Calculated properties

Crystal; Space group; System; Functional; Remark; Result; measured
Cd2HgSeTe2; #36; -; r2SCAN+SOC; -; calculated lowest direct band-gap energy E_dir 0.387 eV; -
MoPt3Pd3; -; (0001) film, about 9 Å thick (on the ordered crystal's own axes), with Au for the outermost Pd; BEEF-vdW; -; density of states N(E) averaged over approximately EF ± 0.2 eV 0.847 states/eV per atom; -
Ta2W3C5; #38; Va_{W}^{×} center (site 2 of 2), 30-atom cell, chemical potentials of the pure elements; DFT (LDA); doubtful: it includes the strain energy of another functional's geometry; formation energy E_f 5.75 eV; -
SrNi3Ge2(10-10) surface; #194; 10.4 Å thick film; HISS; -; density of states N(E) averaged over approximately EF ± 0.2 eV 0.424 states/eV per atom; -
CoPt2Ni2(11-20) surface; #160; 7.9 Å thick film; EAM (force field); -; surface energy per unit area 2.26 J/m^2; -
silver aluminate (AgAlO2); #194; -; B3PW91; -; "calculated widest band gap in the vicinity of the Fermi level 3.249 eV; calculated gap between the highest occupied and lowest unoccupied levels 3.249 eV"; AgAlO2 (Pna21): band gap = 2.95 eV (powder)
NaCl; Immm; S substituting for Cl, under +0.75% of biaxial strain in the (110) plane, 1 in 16; revTPSS; -; "calculated widest band gap in the vicinity of the Fermi level 3.860 eV; calculated gap between the highest occupied and lowest unoccupied levels 0.443 eV"; undoped NaCl (Fm-3m): band gap = 9.0 eV
Cr3Fe3GeAs2(10-10) surface; #189; 5.1 Å thick film; DFT-PBEsol; doubtful; work function 4.13 eV; -
Rh2Pt5; #12; -; DFT-PBEsol; -; density of states N(E) averaged over approximately EF ± 0.2 eV 1.813 states/eV per atom; -
Ba8Te4PS15; #8; -; DFT-r2SCAN; -; max. atomic spin moment ms 0.338 Bohr magnetons; -
Zr2O; #149; Va_{Zr}^{×} center (site 1 of 2), 36-atom simulation cell; DFT-HSE06; -; density of states N(E) averaged over approximately EF ± 0.4 eV 0.306 states/eV per atom; -
Sc3CoAu2; #123; Au_{Sc}^{×} center (14-fold site), 24-atom simulation cell; HISS; -; "density of states N(E) averaged over approximately EF ± 0.4 eV 0.371 states/eV per atom; spin polarization P close to the Fermi level 16.71 %; net spin magnetic moment per cell 1.542 Bohr magnetons; max. atomic spin moment ms 1.682 Bohr magnetons"; -
BeZn2TeSe2; #8; -; GLLB-SC; -; harmonic mean of the directional hole effective masses 0.332 m_0; -
thortveitite-type scandium pyrogermanate; #12; Ti_{Sc} center, 1 out of 6; r2SCAN+D3(BJ)-ATM; -; "net spin magnetic moment per cell 1 Bohr magnetons; max. atomic spin moment ms 0.697 Bohr magnetons"; -
lutetium orthovanadate (LuVO4); -; (001) slab, ca. 8 Å thick, in the ordered crystal's own setting; DFT-PBEsol; -; ionization potential 7.34 eV; -
Pd2SnP; #62; -; DFT-HSE06; -; density of states N(E) averaged over approximately EF ± 0.4 eV 0.228 states/eV per atom; -
ZrTa2AlC2; P63/mmc; Nb substituting for Zr, 1 in 8; DFT (LDA); doubtful: it includes the strain energy of another functional's geometry; substitution energy 0.61 eV; -
Ag2SiS3; #14; Se_{S} center (site 3 of 3), 1 out of 12; DFT-r2SCAN; -; substitution energy 0.30 eV; -
HfTiV2Se8; #12; two-dimensional (2D) nanosheet, 2-layer; r2SCAN+D3(BJ); -; "⟨dNN⟩ 2.537 Å; thickness between the outermost atoms 9.391 Å; mean spacing of neighbouring layers 6.130 Å"; -
Fe2NiAs(100) surface; #139; 7.0 Å thick film; DFT-PBEsol; -; calculated energy band gap 0.00 eV; -
SiO2; P21/c; (001) surface, 4.1 Å film; DFT-r2SCAN; -; "⟨dNN⟩ 1.626 Å; film thickness measured between the outermost atomic centers 2.341 Å; smallest interatomic separation 1.607 Å"; -
Ti4Ru5Al(101) surface; #123; 11.9 Å thick film; DFT-PBEsol; -; work function 3.69 eV; -
In4AlN2As3; R3m; -; DFT-PBEsol; without LO-TO splitting; top zone-centre optical mode 677 cm-1; -
Mg8In; #139; O_{i}^{×} center, 27-atom simulation cell; SG4; -; density of states N(E) averaged over approximately EF ± 0.4 eV 0.410 states/eV per atom; -